Simulation summary

When the (10-10) face of RuV2 in P-3m1, trigonal (10.7 Å thick film) is calculated with HSE, the calculated band gap is 0.00 eV. We ran HISS on scandium on the ytterbium site in AlNiYb in P31m, trigonal (substitution level 1/9) and found that its density of states within about 0.4 eV of the Fermi level is 0.492 states/eV per atom. When the (11-20) surface of SrAuP in P-6m2 (4.3 Å film) is calculated with HSE, the ionization potential is 3.66 eV. When the neutral nitrogen interstitial in W5Ta3 in Im-3m, cubic (W-rich environment, 32 atoms per supercell) is calculated with HSE (remark: doubtful: it includes the strain energy of another functional's geometry), the defect formation energy is -0.80 eV. When Ba8Te2SeSI4 in Immm, orthorhombic is calculated with SG4, the density of states within about 0.4 eV of the Fermi level is 0.421 states/eV per atom. When silver on the rhodium site in RhNb in P4/mmm, tetragonal (substitution level 1/16) is calculated with r²SCAN+SOC, the density of states within about 0.4 eV of the Fermi level is 0.797 states/eV per atom. When ordered CdS0.6Se0.2Te0.2 in Imm2, orthorhombic is calculated with GGA-PBEsol, the mean electron mass is 0.07 electron masses. We ran HISS on MgRu2Ge2 in I4/mmm and found that its density of states within about 0.4 eV of the Fermi level is 0.173 states/eV per atom. When Sc2HfPd3Ge3 in Amm2 is calculated with r²SCAN+D3(BJ), the energy of formation is -0.96 eV per atom. We ran HSEsol on the neutral aluminum vacancy in AlAu3Ba4 in Pmm2, orthorhombic (32-atom supercell) and found that its density of states within about 0.4 eV of the Fermi level is 0.672 states/eV per atom. When the neutral scandium vacancy (site 2 of 2) in TaSc2LiO6 in R3, rhombohedral (70-atom supercell) is calculated with r²SCAN+D3(BJ)-ATM, the net spin moment of the cell is 1 μB and the largest spin moment on one atom is 0.763 μB. When the (11-20) face of In4HgAs4Se in R3m, rhombohedral (8.6 Å thick film) is calculated with r²SCAN, the electron affinity is 4.12 eV. We ran mBEEF on MgPt2Ga in I4/mmm and found that its density of states within about 0.4 eV of the Fermi level is 0.242 states/eV per atom. Experiment gives ScRbS2 (R-3m) a volume of 23.98 Å³/atom (293 K, diffraction). When ScRbS2 in R-3m, rhombohedral is calculated with WC, the volume is 23.6 Å³ per atom. When ordered MoReS2.5Te0.5Se in Pm, monoclinic is calculated with vdW-DF2 (remark: doubtful: it includes the strain energy of another functional's geometry), the energy of formation is -0.37 eV per atom. We ran PET-MAD-S 1.6 (machine-learned potential) on a neutral W interstitial in 2H-WTe2 in P63/mmc (24-atom cell, Te-rich) (remark: doubtful: it includes the strain energy of another functional's geometry) and found that its defect formation energy is 3.16 eV. When SnPtCa in P-62m, hexagonal is calculated with HSE, the calculated band gap is 0.00 eV. We ran r²SCAN on the (0001) surface of Fe3Pt in P63/mmc (10.6 Å film) (remark: doubtful) and found that its spin polarisation near the Fermi level is -70.20 %. We ran GGA-PBEsol on the (100) face of ordered Hf0.8Zr0.2C in I4/m, tetragonal (14.6 Å thick film) and found that its calculated band gap is 0.00 eV. When the (100) face of CuSmSb2 in P4/nmm, tetragonal (4.3 Å thick film) is calculated with GGA-PBEsol, the density of states within about 0.2 eV of the Fermi level is 2.690 states/eV per atom, the spin polarisation near the Fermi level is 89.34 % and the largest spin moment on one atom is 5.513 μB. When the neutral nickel vacancy (site 3 of 3) in Al6Cu2Ni3Co in Amm2, orthorhombic (24-atom supercell, referenced to the pure elements) is calculated with GGA-PBEsol, the defect formation energy is 1.25 eV. Experimentally, undoped CuSiO3 (dehydrated dioptase, R-3) has a band gap of 3.52 eV (powder, 300 K, UV-VIS reflectance). When palladium on the copper site in CuSiO3 in Pmma, orthorhombic (substitution level 1/6) is calculated with HSE03 (remark: not the ground state; doubtful), the calculated widest gap near the Fermi level is 3.439 eV, the calculated gap between filled and empty levels is 3.439 eV, the net spin moment of the cell is 1 μB and the largest spin moment on one atom is 0.759 μB. We ran DD-PBE0 on arsenic on the sulfur site (site 6 of 8) in ordered Cd0.125Zn0.875S in Pm, monoclinic (substitution level 1/16) (remark: doubtful: the k-mesh, or the interpolation on it, may be too coarse) and found that its net spin moment of the cell is 1 μB and its largest spin moment on one atom is 0.325 μB. We ran HSE on germanium on the aluminum site in cubic AlF3 (substitution level 1/16) and found that its substitution energy is 7.72 eV. When a sheet of TeAsCl in P63mc (1 layer) is calculated with HISS, the mean electron mass is 0.17 electron masses. In experiments on YMn2Si2 (I4/mmm), the ordered moment is 2.4 μB (for Mn, 80 K, neutron powder diffraction). We ran GGA-PBEsol on YMn2Si2 in I4/mmm and found that its density of states within about 0.4 eV of the Fermi level is 0.613 states/eV per atom, its spin polarisation near the Fermi level is -6.02 % and its largest spin moment on one atom is 1.766 μB. We ran HSE12s on the (101) face of ordered Mg2In2.5Ga0.5 in P4/mmm, tetragonal (12.8 Å thick film) (remark: doubtful: the cells may differ in a second way, such as a distortion that only some of them made, so their differences needn't come from the stated change) and found that its density of states within about 0.2 eV of the Fermi level is 0.396 states/eV per atom. We ran MACE-MPA-0 (machine-learned potential) on the (100) face of ScYAs in P4/nmm, tetragonal (6.1 Å thick film) and found that its surface energy is 1.02 J/m². When fluorine on the oxygen site (next to 2 Ge) in CuBa2Ge2O7 in P-42_1m, tetragonal (substitution level 1/28) is calculated with r²SCAN+rVV10, the net spin moment of the cell is 3 μB and the largest spin moment on one atom is 0.555 μB. We ran PET-OMat-S (machine-learned potential) on the (110) face of Al5Ni2Co2Ir in P4mm, tetragonal (8.2 Å thick film) and found that its surface energy is 1.76 J/m². We ran rVV10 on a sheet of In2SeS in P63mc (4 layers) and found that its mean electron mass is 0.15 electron masses. We ran r²SCAN on Sc2IrPtIn4 in Amm2 and found that its lattice constant a is 8.506 Å, its lattice constant b is 3.802 Å and its lattice constant c is 10.20 Å.